Simulation summary

PtLaGe2 (Cmcm) by r²SCAN -> heat of formation -1.03 eV per atom
SrMg11Ni (C2/m), neutral Ni vacancy, 52-atom cell by r²SCAN -> average outward displacement of the defect's nearest neighbors 0.099 Å, maximum host-atom displacement Δr_max 0.193 Å
CrSbS3 (Pnma) by r²SCAN -> maximum site-projected spin moment 2.895 μ_B [experiment: ordered moment = 2.37 μB (for Cr, neutron powder diffraction)]
Ga3InIr4La2 (P-4m2) by HSE -> elastic stiffness c33 204.0 GPa, elastic stiffness c44 30.47 GPa, Poisson's ratio (Voigt–Reuss–Hill average) 0.377
Ga2Ni2Ba (I4/mmm), (100) surface plane, 4.2 Å film by r²SCAN (remark: doubtful) -> mean density of states in a window of roughly ±0.2 eV centred on EF 0.687 states/eV per atom
arsenopyrite-type IrN2, B atom occupying a N lattice site (site 1 of 2), 1 in 24 by r²SCAN -> lattice constant a 4.859 Å, length of lattice vector b 4.896 Å, c lattice constant 4.897 Å, average distance from the impurity site to its closest neighbour 1.392 Å, change in cell volume per atom 0.860 %
Al5Ga2P4As3 (R3m), neutral Al vacancy (site 1 of 5), 42-atom cell, from the pure elements by r²SCAN -> ΔEf 5.41 eV
In2Sc2K3CsO8 (C2/m) by SevenNet-l3i5 (machine-learned potential) -> mean atomic volume 15.3 Å³ per atom
VZr2Hf2S10 (P3m1), Cl atom occupying a S lattice site (site 2 of 10), 1 in 30 by PBEsol+DMFT -> largest lasting magnetic moment of any d shell in the paramagnetic regime 1.357 μ_B, max. instantaneous d moment 2.102 μ_B
SbSeCl (R-3m) by r2SCAN+D3(BJ) -> directionally averaged hole effective mass (harmonic mean) 0.750 m_e
Ba2WO5 (Pnma), Li substituting for W, 1 in 4 by r2SCAN+D3(BJ) -> total spin magnetic moment of the cell 1 μ_B, maximum site-projected spin moment 0.383 μ_B
Ni2RhPdAsP (P4mm) by PBEsol+DMFT -> calculated band gap Eg 0.00 eV
monoclinic CuBa2Si2O7 by DD-RSH-CAM (remark: doubtful) -> calculated width of the largest electronic gap close to EF 7.191 eV
NiRh2Sc (P4/mmm), Pt atom occupying a Ni lattice site, 1 in 8 by r²SCAN -> mean density of states in a window of roughly ±0.4 eV centred on EF 0.968 states/eV per atom
Al3Ga3P2As4 (Pmm2), Ge atom occupying a Ga lattice site (next to 3 As and 1 P), 1 in 6 by r²SCAN -> substitution energy 1.81 eV
Pt3RhCa2 (R-3m) by SOGGA -> mean density of states in a window of roughly ±0.4 eV centred on EF 0.543 states/eV per atom
GeSiS3 (P2_1/c) by rVV10 -> mean atomic volume 23.4 Å³ per atom
CuRh3Y2 (R-3m), Au atom occupying a Cu lattice site, 1 in 4 by GGA-PBEsol -> mean density of states in a window of roughly ±0.4 eV centred on EF 0.747 states/eV per atom
Hf2AlN (R-3m), (11-20) surface, 7.9 Å film by HSE -> workfunction 3.40 eV
Mn4YSi2 (Cmmm) by SevenNet-l3i5 (machine-learned potential) -> heat of formation -0.46 eV per atom
GaInPd2 (P6_3/mmc), Cd atom occupying an In lattice site, 1 in 8 by r²SCAN -> lattice constant a 4.170 Å, c lattice constant 9.115 Å, mean dopant–neighbour distance over the 14 closest atoms 3.063 Å, change in cell volume per atom 0.084 %
Rh2Pt (Pnma), neutral Rh-on-Pt antisite, 24-atom cell by HSE03 -> mean density of states in a window of roughly ±0.4 eV centred on EF 1.195 states/eV per atom
Ru4Co2Ge2Si (Amm2) by GGA-PBEsol -> mean density of states in a window of roughly ±0.4 eV centred on EF 1.085 states/eV per atom, near-EF spin polarization -31.39 %, maximum site-projected spin moment 1.508 μ_B
Ti3Hf5C8 (P1) by OFR2 -> mean density of states in a window of roughly ±0.4 eV centred on EF 0.153 states/eV per atom